First-principles data

crystal  space group  case  method  remark  result  expt.
hafnium silicate  P2₁  B_Si (site 1 of 2), site fraction 1/4  HSE06  -  theoretical widest gap near the Fermi level 4.038 eV; theoretical gap between filled and empty levels 1.837 eV; net spin moment of the cell 1 μB; largest spin moment on one atom 0.344 μB  undoped HfSiO4 (amorphous): band gap 6.0 eV
GaInO₃  R3̄  (101̄1) surface, 8.6 Å thick film  PBEsol  -  mean distance to the nearest neighbour 1.922 Å; distance between the film's outermost nuclei 8.402 Å; shortest distance between two atoms 1.834 Å  -
diindium pentatelluride  I4/m  -  PET-OMat-S (machine-learned potential)  -  shear modulus (Hill average) 14.29 GPa; Young's modulus (Hill average) 32.53 GPa; elastic constant C11 30.03 GPa; elastic constant C12 -4.12 GPa; elastic constant C13 11.68 GPa; elastic constant C33 54.70 GPa  -
CuFPSn  P4/mmm  V_Cu⁰, cell size N_atoms = 32  PBEsol  -  density of states within about 0.4 eV of the Fermi level 0.170 states/eV per atom  -
Si9C  Imm2  -  Tersoff (force field)  without LO-TO splitting  highest zone-center phonon frequency 820 cm-1  -
cubic gallium nitride  -  Pb_Ga, site fraction 1/16  PBE  -  theoretical widest gap near the Fermi level 0.861 eV; theoretical gap between filled and empty levels 0.000 eV  undoped GaN (zincblende, F-43m): band gap 3.28 eV
ordered InP₀.₅As₀.₅  P4̄m2  -  revPBE  -  theoretical gap between filled and empty levels 0.000 eV  -
ordered Hf₀.₂₅Zr₀.₇₅O₂  P4̄m2  Y_Zr (site 1 of 2), dopant: Y, 16.7%  HSE06  -  theoretical widest gap near the Fermi level 5.319 eV; theoretical gap between filled and empty levels 0.000 eV; net spin moment of the cell 1 μB; largest spin moment on one atom 0.128 μB  -
BaGe₂Sn  Cmcm  (001) surface, 10.4 Å thick film  LDA  -  mean distance to the nearest neighbour 2.831 Å; distance between the film's outermost nuclei 7.726 Å; shortest distance between two atoms 2.560 Å  -
rutile tin dioxide  P4₂/mnm  (100) surface, 9.5 Å thick film  PBEsol  -  ionization energy 8.1 eV  SnO2 (rutile, P42/mnm): ionisation energy 8.5 eV
Al₂As₄In₃Sb  Cm  (010) surface, 8.5 Å thick film  PBE  -  ionization energy 5.0 eV  -
B₂CS  R3m  (112̄0) surface, 8.7 Å thick film  WC  -  ionization energy 4.7 eV  -